| Crystal | Space group | Case | measured | Theory | Result |
|---|---|---|---|---|---|
| Se1 Te1 V1 | P-6m2, no. 187 | - | - | rev-vdW-DF2 | lattice parameter along the a axis 3.444 Å; c 13.06 Å; ρ 6.374 g cm⁻³; nearest-neighbor distance averaged over all atoms 2.600 Å; minimum first-shell coordination distance d_min of Se 2.524 Å; largest Se–ligand distance in the first coordination shell 2.524 Å |
| O3 Pb1 Ru1 | Pm-3m, no. 221 | - | - | DFT-PBE | lattice parameter along the a axis 3.984 Å; ρ 9.356 g cm⁻³; nearest-neighbor distance averaged over all atoms 2.157 Å; minimum first-shell coordination distance d_min of Ru 1.992 Å; largest Ru–ligand distance in the first coordination shell 1.992 Å |
| Pt3 S2 Se4 | - | 2D sheet | - | DFT-PBE | lattice parameter along the a axis 6.379 Å; unit cell dimension b 11.06 Å; nearest-neighbor distance averaged over all atoms 2.460 Å; vertical height h between the lowest and highest atoms 2.671 Å |
| Ba3HfTi2O9 | P4/mmm | +1% uniaxial strain along [001] | - | DFT-PBE | lattice parameter along the a axis 4.085 Å; c 12.31 Å; ρ 6.711 g cm⁻³; nearest-neighbor distance averaged over all atoms 2.188 Å; minimum first-shell coordination distance d_min of Hf 2.043 Å; largest Hf–ligand distance in the first coordination shell 2.155 Å |
| Ge4 Ni1 Ru1 | R-3m, no. 166 | (11-20) plane strained biaxially by +2% | - | DFT-PBEsol | lattice parameter along the a axis 4.087 Å; c 20.52 Å; ρ 7.749 g cm⁻³; nearest-neighbor distance averaged over all atoms 2.475 Å; minimum first-shell coordination distance d_min of Ni 2.465 Å; largest Ni–ligand distance in the first coordination shell 2.516 Å |
| ZrO2 | P42/nmc | -1% biaxial strain in the (001) plane | unstrained ZrO2 (P42/nmc): a = 3.599, c = 5.159 Å (powder X-ray diffraction); unstrained ZrO2 (tetragonal, P42/nmc): density 6.1 g/cm³ (theoretical density) | DFT-PBE | lattice parameter along the a axis 3.587 Å; c 5.304 Å; ρ 5.998 g cm⁻³; nearest-neighbor distance averaged over all atoms 2.070 Å; minimum first-shell coordination distance d_min of Zr 2.070 Å; largest Zr–ligand distance in the first coordination shell 2.070 Å |
| Mo1 S3 Se1 W1 | R3m, no. 160 | (0001) plane strained biaxially by +3% | - | rev-vdW-DF2 | lattice parameter along the a axis 3.301 Å; c 36.80 Å; ρ 6.527 g cm⁻³; nearest-neighbor distance averaged over all atoms 2.459 Å; minimum first-shell coordination distance d_min of Mo 2.442 Å; largest Mo–ligand distance in the first coordination shell 2.442 Å |
| CuBiH4 | Cmmm | at 4 GPa | - | PBE+D3(BJ) | lattice parameter along the a axis 6.011 Å; c 3.130 Å; ρ 7.521 g cm⁻³; nearest-neighbor distance averaged over all atoms 1.752 Å; minimum first-shell coordination distance d_min of H 1.611 Å; largest H–ligand distance in the first coordination shell 2.115 Å |
| CaGa2P2 | P63/mmc | at 2 GPa | CaGa2P2 (hexagonal, P63/mmc) at ambient pressure: a = 3.824, c = 16.393 Å (single crystal, 200 K), density 3.853 g/cm³ (single crystal, 200 K, X-ray density) | DFT-PBE | lattice parameter along the a axis 3.833 Å; c 16.36 Å; ρ 3.853 g cm⁻³; nearest-neighbor distance averaged over all atoms 2.520 Å; minimum first-shell coordination distance d_min of P 2.426 Å; largest P–ligand distance in the first coordination shell 2.426 Å |
| Cd1 Mg6 O8 Zn1 | P4/mmm, no. 123 | -1% strain applied along the [001] axis | - | DFT-PBEsol | lattice parameter along the a axis 4.337 Å; c 8.495 Å; ρ 4.692 g cm⁻³; nearest-neighbor distance averaged over all atoms 2.089 Å; minimum first-shell coordination distance d_min of O 1.997 Å; largest O–ligand distance in the first coordination shell 2.251 Å |
| Ge3 O8 Si1 | Immm, no. 71 | - | - | DFT-PBEsol | lattice parameter along the a axis 5.674 Å; unit cell dimension b 6.167 Å; c 6.188 Å; ρ 5.736 g cm⁻³; nearest-neighbor distance averaged over all atoms 1.831 Å |
| Co1 Ga5 Ti1 | P4/mmm, no. 123 | -2% strain applied along the [001] axis | - | DFT-PBE | lattice parameter along the a axis 4.106 Å; c 6.374 Å; ρ 7.037 g cm⁻³; nearest-neighbor distance averaged over all atoms 2.533 Å; minimum first-shell coordination distance d_min of Ga 2.431 Å; largest Ga–ligand distance in the first coordination shell 2.903 Å |
| CrGaO3 | R32 | - | - | DFT-PBEsol | lattice parameter along the a axis 4.997 Å; c 13.34 Å; ρ 5.864 g cm⁻³; nearest-neighbor distance averaged over all atoms 1.946 Å; minimum first-shell coordination distance d_min of O 1.936 Å; largest O–ligand distance in the first coordination shell 2.062 Å |
| Se5 Sn1 Te3 W3 | Pm, no. 6 | -4.5% strain applied along the [010] axis | - | PBE+D3(BJ) | lattice parameter along the a axis 6.307 Å; unit cell dimension b 3.286 Å; c 13.03 Å; ρ 8.902 g cm⁻³; nearest-neighbor distance averaged over all atoms 2.595 Å; minimum first-shell coordination distance d_min of W 2.528 Å |
| S2 W1 | - | 2D sheet | - | DFT (r2SCAN) | lattice parameter along the a axis 3.181 Å; nearest-neighbor distance averaged over all atoms 2.409 Å; vertical height h between the lowest and highest atoms 3.118 Å |
| Bi1 Sb1 Te3 | R3m, no. 160 | - | - | PBE+D3(BJ) | lattice parameter along the a axis 4.322 Å; c 29.97 Å; ρ 7.331 g cm⁻³; nearest-neighbor distance averaged over all atoms 3.058 Å; minimum first-shell coordination distance d_min of Te 3.007 Å; largest Te–ligand distance in the first coordination shell 3.228 Å |
| S1 Sb1 Te1 Tl1 | Pmm2, no. 25 | - | - | rVV10 | lattice parameter along the a axis 4.363 Å; unit cell dimension b 6.183 Å; c 13.39 Å; ρ 6.699 g cm⁻³; nearest-neighbor distance averaged over all atoms 2.960 Å |
| Mn1 Na5 O4 | Pmn21, no. 31 | (001)-layered antiferromagnetic order | - | DFT-PBE | lattice parameter along the a axis 7.835 Å; unit cell dimension b 6.052 Å; c 5.860 Å; ρ 2.796 g cm⁻³; nearest-neighbor distance averaged over all atoms 2.110 Å |
| tetragonal SrC2 | I4/mmm, no. 139 | - | a = 4.121, c = 6.755 Å (tetragonal, CaC2 type), density 3.19 g/cm³ (pycnometry) | DFT-PBE | lattice parameter along the a axis 4.118 Å; c 6.806 Å; ρ 3.212 g cm⁻³; nearest-neighbor distance averaged over all atoms 1.765 Å |
| Al1 Zn1 | R-3m, no. 166 | (0001) plane strained biaxially by +1% | - | DFT-PBE | lattice parameter along the a axis 2.901 Å; c 13.19 Å; ρ 4.789 g cm⁻³; nearest-neighbor distance averaged over all atoms 2.763 Å; minimum first-shell coordination distance d_min of Zn 2.763 Å; largest Zn–ligand distance in the first coordination shell 2.901 Å |
| O5 Si1 Zn3 | P4/nmm, no. 129 | (001) plane strained biaxially by -0.5% | - | DFT-PBE | lattice parameter along the a axis 6.433 Å; c 4.760 Å; ρ 5.128 g cm⁻³; nearest-neighbor distance averaged over all atoms 1.810 Å; minimum first-shell coordination distance d_min of Zn 1.912 Å; largest Zn–ligand distance in the first coordination shell 2.376 Å |
| O5 Ta2 | Pmm2, no. 25 | - | O5 Ta2 (phase not stated): density 8.2 g/cm³ (printed as specific gravity) | DFT-PBEsol | lattice parameter along the a axis 3.827 Å; unit cell dimension b 7.306 Å; c 6.183 Å; ρ 8.489 g cm⁻³; nearest-neighbor distance averaged over all atoms 1.930 Å; smallest separation between any tantalum atom and another atom 1.915 Å |
| L10 CoPt | P4/mmm | no spin | CoPt (P4/mmm): a = 2.691, c = 3.684 Å (diffraction); CoPt (phase not stated): density 15.7 g/cm³ (X-ray density) | DFT-PBEsol | lattice parameter along the a axis 2.647 Å; c 3.579 Å; ρ 16.83 g cm⁻³; nearest-neighbor distance averaged over all atoms 2.589 Å |
| CdMg2ZnO4 | Amm2 | +2.4% biaxial strain in the (001) plane | - | DFT-PBEsol | lattice parameter along the a axis 3.411 Å; unit cell dimension b 8.077 Å; c 8.010 Å; ρ 4.371 g cm⁻³; nearest-neighbor distance averaged over all atoms 2.001 Å; minimum first-shell coordination distance d_min of Zn 1.998 Å |
| Mo1 N2 Zr1 | P-3m1, no. 164 | - | - | DFT-PBE | lattice parameter along the a axis 2.971 Å; c 5.854 Å; ρ 7.987 g cm⁻³; nearest-neighbor distance averaged over all atoms 2.229 Å |
| trigonal Te | - | +0.8% strain applied along the [1-100] axis | unstrained Te (hexagonal (A8), P3121): a = 4.457, c = 5.929 Å (293 K); unstrained Te (hexagonal (trigonal symmetry), P3121): density 6.24 g/cm³ (298 K) | DFT-PBEsol | lattice parameter along the a axis 4.337 Å; c 5.948 Å; ρ 6.592 g cm⁻³; nearest-neighbor distance averaged over all atoms 2.909 Å; minimum first-shell coordination distance d_min of Te 2.908 Å; largest Te–ligand distance in the first coordination shell 2.911 Å |
| Al1 N3 Ti4 | P63/mmc, no. 194 | (0001) plane strained biaxially by +3% | unstrained Al1 N3 Ti4 (P63/mmc): a = 2.99, c = 23.37 Å, density 4.76 g/cm³ | DFT-PBEsol | lattice parameter along the a axis 3.053 Å; c 22.85 Å; ρ 4.689 g cm⁻³; nearest-neighbor distance averaged over all atoms 2.190 Å; minimum first-shell coordination distance d_min of Al 2.826 Å; largest Al–ligand distance in the first coordination shell 3.053 Å |
| Mo2 W1 | Fmmm, no. 69 | (100) plane strained biaxially by +2% | - | DFT-PBE | lattice parameter along the a axis 3.127 Å; unit cell dimension b 4.571 Å; c 13.73 Å; ρ 12.71 g cm⁻³; nearest-neighbor distance averaged over all atoms 2.768 Å; minimum first-shell coordination distance d_min of Mo 2.768 Å |
| Ir2Sn | P63/mmc | at 10 GPa | - | DFT-PBEsol | lattice parameter along the a axis 4.415 Å; c 5.500 Å; ρ 18.00 g cm⁻³; nearest-neighbor distance averaged over all atoms 2.616 Å; average Ir-site bond length (first coordination sphere) 2.831 Å |
| WMo3S8 | Imm2 | +1% biaxial strain in the (010) plane | - | PBE+D3(BJ) | lattice parameter along the a axis 3.181 Å; unit cell dimension b 24.09 Å; c 5.510 Å; ρ 5.727 g cm⁻³; nearest-neighbor distance averaged over all atoms 2.407 Å; minimum first-shell coordination distance d_min of S 2.405 Å |
| δ-Ni5Ga3 | - | +1% strain applied along the [001] axis | Ni5Ga3 (Cmmm): a = 6.72, b = 7.53, c = 3.77 Å (diffraction, on the paper's own axes) | DFT-PBEsol | lattice parameter along the a axis 6.624 Å; unit cell dimension b 7.417 Å; c 3.732 Å; ρ 9.104 g cm⁻³; nearest-neighbor distance averaged over all atoms 2.434 Å; minimum first-shell coordination distance d_min of Ni 2.381 Å |
| Ag1 Au1 In1 Pd1 | F-43m, no. 216 | (111) plane strained biaxially by -0.75% | - | DFT (LDA) | lattice parameter along the a axis 6.403 Å; ρ 13.31 g cm⁻³; nearest-neighbor distance averaged over all atoms 2.763 Å; minimum first-shell coordination distance d_min of Ag 2.763 Å; largest Ag–ligand distance in the first coordination shell 2.801 Å; strain along the (111) plane normal 0.674 % |